{"formula": "Nb2Se", "sg": "C2/m", "xc": "r2SCAN+rVV10", "magnetic moment [Bohr magnetons per atom]": 0.00}
{"formula": "YCoGa", "sg": "Pnma", "xc": "GGA-PBEsol", "calculated electronic band gap [eV]": 0.00}
{"formula": "Re6Tl5Se8Cl7", "sg": "R3c", "xc": "r2SCAN+rVV10", "V/N [Å³/atom]": 25.5}
{"formula": "CaAl2O7B2", "sg": "R-3c", "xc": "HSE", "calculated E_g (direct) [eV]": 6.59}
{"formula": "ZrSc3O", "sg": "Pm-3m", "xc": "GGA-PBEsol", "bulk modulus [GPa]": 96}
{"formula": "MnCaNa3N3", "sg": "C2/m", "xc": "r²SCAN", "max. atomic moment [μ_B]": 0.94, "magnetic polarization J [T]": 0.00, "absolute spin polarisation at the Fermi level [%]": 0.00}
{"formula": "MoZr3N6", "sg": "Cmc2_1", "xc": "r²SCAN", "V/N [Å³/atom]": 12.4}
{"formula": "Al4RhSrSi2(101)", "sg": "P4/mmm", "xc": "r²SCAN", "surface formation energy [J/m2]": 1.15}
{"formula": "Ca3Ti2O7", "sg": "Cmc21", "case": "Nb on Ti's site", "xc": "the study of a defect in HSE06 (in r2SCAN's lattice)", "E_C − E_D (HSE06) [eV]": 0.07, "deepest defect transition level measured from the nearer of the VBM and CBM (HSE06) [eV]": 0.07}
{"formula": "ordered CuGaTe1.5S0.5(101)", "sg": "C2", "xc": "r²SCAN", "surface formation energy [J/m2]": 0.39}
{"formula": "AlCdAgS3", "sg": "Cm", "xc": "HSE", "calculated E_g (direct) [eV]": 2.09, "calculated band gap with SOC [eV]": 2.03}
{"formula": "ScCu3Se3", "sg": "R-3", "xc": "r2SCAN+rVV10", "magnetic moment [Bohr magnetons per atom]": 0.00}
{"formula": "M'-fergusonite holmium tantalate", "xc": "HSE", "remark": "4f levels left out", "calculated E_g (direct) [eV]": 6.17, "calculated band gap with SOC [eV]": 5.70}
{"formula": "Bi2AgPt(01-11)", "sg": "P-3m1", "xc": "r2SCAN+rVV10", "surface formation energy [J/m2]": 0.82}
{"formula": "SrPt4P6", "sg": "C2/c", "xc": "r2SCAN+rVV10", "calculated density [g/cm³]": 9.23, "energy relative to competing phases [meV/atom]": -19, "E_coh [eV/atom]": 5.26}
{"formula": "In8As8BrF47", "sg": "P1", "xc": "HISS", "calculated E_g (HISS) [eV]": 4.23}
{"formula": "ZrPa15N16", "sg": "Im-3m", "xc": "r²SCAN", "formation energy per atom [eV/atom]": -1.79}
{"formula": "V2SiC", "sg": "P6_3/mmc", "xc": "r²SCAN", "equilibrium crystal shape (ECS) elongation": 1.38, "flatness of the equilibrium crystal habit": 1, "surface area fraction of the dominant form on the equilibrium crystal shape [%]": 46, "area-weighted mean surface energy from the Wulff construction [J/m2]": 2.34, "formation energy of a 5 nm nanoparticle [eV/atom]": -0.377, "sphericity Ψ of the equilibrium particle shape": 0.94}
{"formula": "orthorhombic perovskite scandium aluminate(121)", "xc": "r²SCAN", "electron affinity (semilocal DFT) [eV]": 2.43, "VBM depth below vacuum (semi-local functional) [eV]": 7.62}
{"formula": "CdO (cadmium oxide)", "sg": "Fm-3m", "experimental value": "formation enthalpy -258.2 kJ/mol (fcc, 298 K)", "xc": "r2SCAN+rVV10", "formation energy per atom [eV/atom]": -1.31}
{"formula": "GaCu3O6", "sg": "Cmmm", "xc": "r²SCAN", "calculated density [g/cm³]": 6.06, "E_coh [eV/atom]": 4.05}
{"formula": "Zn4Rh2Li3", "sg": "P-3m1", "xc": "BEEF-vdW", "magnetic moment [Bohr magnetons per atom]": 0.00}
{"formula": "kesterite ZnCu2GeTe4", "xc": "HSE", "calculated E_g (direct) [eV]": 0.75}
{"formula": "Bi3SnZnLa2(112)", "sg": "P-4m2", "xc": "r²SCAN", "remark": "on (112), N next to La, H to La and Zn", "r2SCAN NH3* dissociation barrier [eV]": 1.19, "activation barrier E_a for dissociative adsorption of NH3(g) calculated with the r2SCAN functional [eV]": 0.15, "r2SCAN final-state (FS) energy of NH3 split into neighbouring adsorbates [eV]": -0.84, "r2SCAN transition-state energy for NH3 dissociation [eV]": 0.151}
{"formula": "ZnBa2Se3(101)", "sg": "Pnma", "xc": "r2SCAN+rVV10", "surface formation energy [J/m2]": 0.61}
{"formula": "Fe(N2H5)2(SO4)2", "sg": "P-1", "xc": "r2SCAN+rVV10", "magnetic moment [Bohr magnetons per atom]": 0.00}
{"formula": "ordered In1.75Al0.25Si2O7", "sg": "C2", "xc": "r2SCANh", "formation energy per atom [eV/atom]": -2.60}
{"formula": "MoZrN(001)", "sg": "P4/nmm", "xc": "RPBE", "ΔE_ads of undissociated H2O at the RPBE level [eV]": -0.30}
{"formula": "lautite (CuAsS)", "sg": "Pnma", "experimental value": "volume 19.35 Å³/atom (298 K, diffraction)", "xc": "r2SCAN+rVV10", "V/N [Å³/atom]": 19.0}
{"formula": "BiSnK2(010)", "sg": "Pbcm", "xc": "r2SCAN+rVV10", "surface formation energy [J/m2]": 0.39}
{"formula": "TlRu32Mg31P32", "sg": "Cm", "xc": "GGA-PBEsol", "calculated density [g/cm³]": 6.18, "energy relative to competing phases [meV/atom]": 18, "electronic density of states at the Fermi level N(E_F) [per eV per atom]": 0.43}
{"formula": "ordered Hg0.5Cd0.5Te0.5S0.5", "sg": "R3m", "xc": "HSE06 with spin-orbit coupling", "bandgap calculated using HSE06 with SOC [eV]": 0.00, "E_inv (HSE06, negative for inverted bands) [eV]": 0.01}